Calculated properties

orthorhombic ZrCaO3(001) slab, 8.3 Å film
functional: HSE03
theoretical smallest direct gap: 5.052 eV

HgAg2SiSe4(100) slab in I-42m, #121, 8.8 Å film
functional: DFT-HSE06
theoretical smallest direct gap: 1.014 eV

ZrTl4Te4 in C2/m, #12
functional: r2SCAN+rVV10
theoretical smallest direct gap: 0.635 eV

NbRb2O3F(100) slab in I4mm, #107, 6.0 Å film
functional: DFT (LDA)
theoretical smallest direct gap: 1.806 eV

o-HfO2(110) slab in Pca21, #29, 10.9 Å film
functional: HISS
theoretical smallest direct gap: 6.006 eV
measured: bulk HfO2 (monoclinic, P21/c): smallest direct gap 5.61 eV (powder, 300 K, diffuse reflectance)

CdI2-type CaI2, nanosheet, 2 layers
functional: r2SCAN+D3(BJ)
theoretical smallest direct gap: 4.758 eV

AuKTe2(100) slab in P4/mbm, #127, 4.0 Å film
functional: DFT-HSE06
theoretical smallest direct gap: 1.800 eV

HfTeH2 in R3m, #160
functional: DFT-HSE06
theoretical smallest direct gap: 1.343 eV
hole mass (harmonic mean over directions): 0.265 m_e